| Crystal | Symmetry | Case | Method | Remark | Formation energy from the elements [eV/atom] | experiment |
|---|---|---|---|---|---|---|
| KH | Fm-3m, No. 225 | - | r2SCAN | - | -0.29 | formation enthalpy -57.74 kJ/mol (powder, 298.15 K, National Bureau of Standards evaluation of thermochemical measurements) |
| BaMnF4 | Cmc2_1, No. 36 | - | BEEF-vdW | - | -3.35 | - |
| xenotime YPO4 | I41/amd | - | PBE0 | - | -3.20 | - |
| LaCu2 | P6/mmm, No. 191 | - | r2SCANh | - | -0.20 | - |
| Magnéli phase V5O9 | - | - | revPBE | - | -2.19 | formation enthalpy -3393 kJ/mol (powder, 298.15 K, combustion calorimetry) |
| Na2B8O13 | P21/c | - | r2SCAN | - | -2.57 | formation enthalpy -5902.8 kJ/mol, or -2.6599 eV/atom (298 K) |
| delta-AuSn | - | - | PBEsol | - | -0.20 | formation enthalpy -30.5 kJ/mol, or -0.158 eV per atom (at 273 K, by metal solution calorimetry) |
| MnGeO3 | Pbca, No. 61 | - | optB86b-vdW | - | -1.66 | - |
| CeTe3 | Cmcm | - | revPBE+D3 | - | -0.99 | - |
| Ba2B10O17 | P-1, No. 2 | - | r2SCANh | - | -2.79 | - |
| CsCl-type RhAl | - | - | AM05 | - | -1.08 | formation enthalpy -212.7 kJ/mol (powder, direct synthesis calorimetry) |
| chalcopyrite LiInTe2 | I-42d | - | r2SCANh | - | -0.83 | - |
| phenacite-type Zn2GeO4 | - | - | r2SCAN | - | -1.75 | - |
| RbSb | P2_12_12_1, No. 19 | - | PBEsol | - | -0.42 | formation enthalpy -100 kJ/mol (298.15 K, National Bureau of Standards selected value) |
| CsCdAuS2 | Cmme, No. 67 | - | r2SCAN | - | -0.88 | - |
| tetragonal SrC2 | - | - | PBE | - | 0.02 | formation enthalpy -75 kJ/mol (298 K) |
| hexagonal HfB2 | - | - | MS2 | - | -1.01 | formation enthalpy -336.2 kJ/mol (hexagonal) |
| Rh2O3 | R-3c | - | r2SCAN | - | -0.90 | Rh2O3 (phase not stated): formation enthalpy -382.39 kJ/mol (298 K) |
| SrCd2Sb2 | P-3m1 | - | revPBE | - | -0.52 | - |
| FeB-type HfSi | - | - | rVV10 | - | -0.69 | formation enthalpy -34 kcal/mol (298 K, listed as formation energy) |
| Be3Al2Si6O18 beryl | - | - | HSEsol | - | -3.04 | formation enthalpy -9007 kJ/mol (beryl, 298 K) |
| vacancy-ordered double perovskite Rb2TeBr6 | Fm-3m, No. 225 | - | vdW-DF2 | - | -1.09 | - |
| colquiriite LiCaAlF6 | - | - | vdW-DF2 | - | -3.91 | - |
| alpha-Co2Si | - | on the r2SCAN structure | RPA | from ferromagnetic hcp Co | -0.29 | formation enthalpy -123 kJ/mol (powder, 298 K, Knudsen effusion mass spectrometry) |